compound  space group  case  functional  remark  result  experiment
orthorhombic TiVSi$_{2}$  #25  -  LDA  -  electronic DOS in a window of about ±0.4 eV centered on the Fermi energy 0.640 states/eV per atom  -
tetragonal ordered Sn$_{0.2}$Si$_{0.3}$Ge$_{0.5}$  #119  B atom occupying a Si lattice site (site 1 of 2), 1 in 9  PBEsol  -  calculated energy gap between occupied and unoccupied states 0.000 eV  -
SnPb3SSe2Te  Pmmm  neutral Se vacancy, 32-atom cell  PBEsol  -  mean radial displacement of the defect's first coordination shell (positive outward) -0.074 angstrom; displacement d$_{max}$ of the most displaced host atom 0.281 angstrom  -
monoclinic ordered Al$_{1.5}$Ga$_{0.5}$O$_{3}$  #8  neutral O vacancy (site 2 of 6), 40-atom cell, from the pure elements  PBE+D3  doubtful: it includes the strain energy of another functional's geometry  defect formation energy 6.2 eV  -
rhombohedral Hf$_{2}$W$_{2}$C$_{3}$  #166  neutral C antisite on the Hf site, 28-atom cell  PBE  -  electronic DOS in a window of about ±0.4 eV centered on the Fermi energy 0.366 states/eV per atom  -
Zn  -  thin film exposing the (0001) face, about 7 Å thick  PBEsol  -  cell parameter a 2.612 angstrom; mean NN distance 2.612 angstrom; thickness d from the bottommost to the topmost atom 4.693 angstrom  -
LiLaSb2  P4/nmm  -  PBEsol  doubtful  electronic DOS in a window of about ±0.2 eV centered on the Fermi energy 0.239 states/eV per atom  -
NbSe2  P63/mmc  sheet, 3 layers  optB88-vdW  -  work function 5.7 eV  NbSe2 (P63/mmc): work function 5.9 eV
β-Ge$_{3}$N$_{4}$  -  neutral Ge vacancy, 28-atom cell, Ge-rich  PBEsol  -  defect formation energy 9.4 eV  -
monoclinic TaTe$_{4}$  #15  Bi atom occupying a Ta lattice site, 1 in 6  PW91  doubtful: it includes the strain energy of another functional's geometry  energy of substitution 1.9 eV  -
hexagonal TiW$_{2}$CN$_{2}$  #187  Mn atom occupying a W lattice site, 1 in 8  rev-vdW-DF2  doubtful: it includes the strain energy of another functional's geometry  energy of substitution 1.3 eV  -
rhombohedral Sn$_{4}$As$_{3}$  #166  Sb atom occupying an As lattice site (site 1 of 2), 1 in 12  optB88-vdW  -  electronic DOS in a window of about ±0.4 eV centered on the Fermi energy 0.329 states/eV per atom  -
monoclinic GeC$_{3}$O$_{8}$  #5  B atom occupying a C lattice site (site 2 of 2), 1 in 6  r2SCANh  -  calculated maximum gap around the Fermi energy 5.234 eV; calculated energy gap between occupied and unoccupied states 0.480 eV; total spin magnetic moment of the cell 1 μ_B; largest atomic spin magnetic moment 0.171 μ_B  -
cubic InTe(001) surface  #225  9.4 Å film  revPBE  -  surface energy σ 0.1 J/m^2  -
orthorhombic InGaAlSb$_{3}$(010) surface  #44  4.4 Å film  PBEsol  -  ionisation energy 4.9 eV  -
orthorhombic ordered In$_{0.375}$Al$_{0.5}$Ga$_{0.125}$As  #38  -  PBEsol  doubtful: it includes the strain energy of another functional's geometry  energy of mixing ΔE$_{mix}$ (reference states: In$_{3}$Ga$_{5}$As$_{8}$ and In$_{3}$Al$_{5}$As$_{8}$, both in space group Amm2) 0.059 meV/atom  -